Compound & Symmetry & Case & Theory & Remark & Static relative permittivity & experiment \\
\hline
rhombohedral MoS$_2$ & - & - & PBE+D3(BJ) & - & 13.2 & MoS2 (2H, P63/mmc): static permittivity 6.28 (single crystal, along c, 298 K, derived from single-oscillator fit, infrared reflectance) \\
Pb$_2$ZrTiO$_6$ & P4mm & uniaxial strain ∥ [110]: -2% & PBEsol & - & 187.3 & PbZr0.5Ti0.5O3 (tetragonal perovskite, mainly c-axis oriented, slight rhombohedral content, P4mm): static permittivity 250 (film, along c, 300 K, LCR meter) \\
TiSiN$_2$O & P2$_1$ & - & PBE & - & 9.2 & - \\
TiO2 & P6222 & - & r2SCAN+D3(BJ) & - & 7.7 & TiO2 (tetragonal): static permittivity 100 (at 1 MHz) \\
rock-salt RbCl & - & - & PBEsol & - & 5.3 & static permittivity 4.92 (NaCl type) \\
HfSiO4 & P21/m & on the lattice of HfTiO4 & PBE & - & 14.9 & unstrained HfSiO4 (I41/amd): static permittivity 9.71 (powder, LCR meter at 1 MHz) \\
Ba$_3$SeTe$_2$ & P$\bar{6}$m2 & - & PBEsol & - & 13.1 & - \\
ordered Mg$_{0.75}$Zn$_{0.25}$O & P4/mmm & uniaxial strain ∥ [001]: -1.2% & PBE & - & 13.6 & - \\
Ba2TiSnO6 & Fm-3m & +1.6% biaxial strain in the (001) plane & PBEsol & - & 39.1 & - \\
ZrNF & F-43m & +1% uniaxial strain along [001] & PBEsol & - & 36.2 & - \\
Sr3CdF8 & Pm-3m & - & PBE & - & 8.9 & - \\
rutile MgF2 & P42/mnm & - & PBEsol & - & 5.3 & static permittivity 5.5 \\
ordered Ga$_{0.5}$Al$_{0.5}$N & Pmc2$_1$ & -3% [010] uniaxial strain, lateral dimensions fixed & r2SCAN & - & 8.6 & - \\
AcCl$_3$ & P6$_3$/m & - & r2SCAN+D4 & - & 7.7 & - \\
CsAuTe & Pmma & - & PBEsol & doubtful & 10.1 & - \\
LiGaS$_2$ & P3m1 & - & PBEsol & doubtful & 9.5 & - \\